Simulation summary

[DFT-PBE] W3Hf3Sb2 [R32]: DOS within ~0.4 eV of E_F = 0.532 states/eV per atom
[DFT-PBEsol] CrNb3S6 [P6322]: DOS within ~0.4 eV of E_F = 0.265 states/eV per atom, spin polarization near the Fermi level = 47.91 %, largest single-site spin moment (m_max) = 2.455 Bohr magnetons
[DFT-PBE] Ti2Ni [Fm-3m], neutral missing nickel atom, calculated in a cell of 24 atoms: DOS within ~0.4 eV of E_F = 1.604 states/eV per atom
[DFT-r2SCAN] HfTi3CN3 [R3m], molybdenum substitutional on titanium (site 1 of 3), +4.5% (0001) epitaxial strain, dopant fraction 1/12: DOS within ~0.4 eV of E_F = 0.341 states/eV per atom
[DFT-r2SCAN] Ti2CGe MAX phase [P63/mmc], molybdenum substitutional on titanium, 1-in-16 replacement: DOS within ~0.4 eV of E_F = 0.422 states/eV per atom
[DFT (LDA)] GaInPSb [R3m], neutral missing gallium atom, calculated in a cell of 28 atoms: DOS within ~0.4 eV of E_F = 0.175 states/eV per atom
[DFT-r2SCAN] TiNbAlC [P-3m1], neutral Ti vacancy, 32-atom cell: DOS within ~0.4 eV of E_F = 0.486 states/eV per atom
[DFT-PBEsol] Zr2CN [P4/mmm]: DOS within ~0.4 eV of E_F = 0.255 states/eV per atom, ΔE_mix vs. Fm-3m ZrN and Fm-3m ZrC = -44.63 meV per atom
[DFT-PBE] NbTaTiC3 [P3m1], neutral missing titanium atom, calculated in a cell of 24 atoms: DOS within ~0.4 eV of E_F = 0.273 states/eV per atom
[DFT-PBEsol] A15 Ti3Sb, neutral hydrogen in an interstitial position, calculated in a cell of 32 atoms: DOS within ~0.4 eV of E_F = 1.420 states/eV per atom
[DFT-r2SCAN] R8 Ge, tin on a lattice site (site 1 of 2), 12.5% Sn doping (remark: doubtful: the cells may differ in a second way, such as a distortion that only some of them made, so their differences needn't come from the stated change): DOS within ~0.4 eV of E_F = 0.202 states/eV per atom
[DFT-PBEsol] L10 NiCo: DOS within ~0.4 eV of E_F = 1.172 states/eV per atom, spin polarization near the Fermi level = -69.94 %, largest single-site spin moment (m_max) = 1.650 Bohr magnetons; vs lab value: NiCo (alloy, Fm-3m): ordered moment = 1.8 μB (for Co, neutron diffuse scattering)
[DFT-PBE] SnCdSb2 [R3m], scandium substitutional on tin, 1-in-7 replacement: DOS within ~0.4 eV of E_F = 0.274 states/eV per atom
[DFT-PBEsol] MoW3GeSi7 [Pm], aluminum substitutional on silicon (site 6 of 7), 14.3% Al doping: DOS within ~0.4 eV of E_F = 0.247 states/eV per atom
[DFT (LDA)] CuVO4 [Imma], chromium substitutional on vanadium, 16.7% Cr doping: DOS within ~0.4 eV of E_F = 0.340 states/eV per atom
[PW91] LaCa3Si8 [P-4m2]: DOS within ~0.4 eV of E_F = 0.289 states/eV per atom
[DFT-PBE] CrMoC2 [P63/mmc], hafnium substitutional on molybdenum, 1-in-8 replacement: DOS within ~0.4 eV of E_F = 0.398 states/eV per atom
[DFT-PBE] Zr2TiPtSi4 [Pm] (remark: doubtful: the average over energy may be far from the value at the Fermi level itself, and can even change the other way): DOS within ~0.4 eV of E_F = 0.546 states/eV per atom
[DFT-PBEsol] PtVTi2 [Fm-3m], silver substitutional on platinum, 1-in-8 replacement: DOS within ~0.4 eV of E_F = 1.022 states/eV per atom, spin polarization near the Fermi level = -29.03 %, M_tot per cell = 5.922 Bohr magnetons, largest single-site spin moment (m_max) = 0.794 Bohr magnetons
[DFT-PBEsol] ordered Hf0.5Zr0.5N [Pmma], chlorine substitutional on nitrogen (next to 4 Hf and 2 Zr), 1-in-16 replacement: DOS within ~0.4 eV of E_F = 0.274 states/eV per atom
[DFT-PBEsol] Ni2In3 [P-3m1], neutral In-on-Ni antisite, 30-atom cell: DOS within ~0.4 eV of E_F = 0.272 states/eV per atom
[DFT-PBE] PtPdSi [I-4m2], neutral O interstitial, under +3% of biaxial strain in the (001) plane, 24-atom cell: DOS within ~0.4 eV of E_F = 0.341 states/eV per atom
[DFT-PBE] HfCu2P2 [P-3m1]: DOS within ~0.4 eV of E_F = 0.140 states/eV per atom
[DFT-PBEsol] Zn3CdO4 [Pm-3m]: DOS within ~0.4 eV of E_F = 0.032 states/eV per atom, Hill shear modulus = 60.22 GPa, VRH-averaged elastic modulus E = 161.9 GPa, frequency of the highest optical mode at Γ in the computed cell = 538.0 cm-1, ν_VRH = 0.344, longitudinal sound velocity v_l (polycrystalline) = 5.933 km s⁻¹